First-principles data

PBEsol gives SiSn in I212121 a transverse sound velocity v$_t$ of the polycrystalline aggregate of 2.838 km/s and a θ$_D$^el of 314.4 K.
MS2 gives Janus SnSSe (ε$_{biax}$ = -1.5% in the (0001) plane) (remark: doubtful) a m$_h$* (harmonic average over directions) of 0.472 m_0.
PBE gives monoclinic NiRuSi$_2$ in P2$_1$, monoclinic (ε$_{biax}$ = +0.8% in the (100) plane) a cell volume per atom of 12 Å³/atom.
HSE06@PBE gives tetragonal ZrHf$_3$S$_8$ in I$\bar{4}$2m, tetragonal a theoretical minimum direct band gap of 2.209 eV.
GFN1-xTB (tight binding) gives B6N5As in R32 (at 1.5 GPa) a m$_e$* of 0.84 m_0.
WC predicts that SrFBr in P4/nmm (on the lattice of SrFCl) has a theoretical band gap of 4.8 eV.
PBE predicts that half-Heusler NiTiSi (ε$_{biax}$ = -2.4% in the (110) plane) has a cell volume per atom of 14 Å³/atom. Measurements on unstrained NiTiSi (Pnma) find a volume of 13.19 Å³/atom (diffraction).
WC predicts that naquite (FeSi) has a cell volume per atom of 11 Å³/atom.